According to optB88-vdW, Janus SnSSe [P3m1] (remark: without LO-TO splitting) has a highest-frequency Γ mode without LO–TO splitting of 289 cm⁻¹.

According to MACE-MPA-0 (machine-learned potential), Fe<sub>2</sub>CoNi [P3m1] (remark: without LO-TO splitting) has a highest-frequency Γ mode without LO–TO splitting of 231 cm⁻¹.

At the PBEsol level, Na<sub>2</sub>Sb<sub>2</sub>TeSe<sub>3</sub> [Pm] (-2% biaxial strain in the (001) plane) (remark: without LO-TO splitting) shows a highest-frequency Γ mode without LO–TO splitting of 196 cm⁻¹.

According to GFN1-xTB (tight binding), MoSSe [P-6m2] (-1.6% uniaxial strain along [1-100]) (remark: doubtful: it relaxed to a cell whose proportions differ from the given one's by over 8%; without LO-TO splitting) has a highest-frequency Γ mode without LO–TO splitting of 394 cm⁻¹. When MoSSe (Janus 2H-type monolayer, P3m1) is measured, the highest zone-centre phonon is 444 cm⁻¹ (monolayer, 10 K, Raman).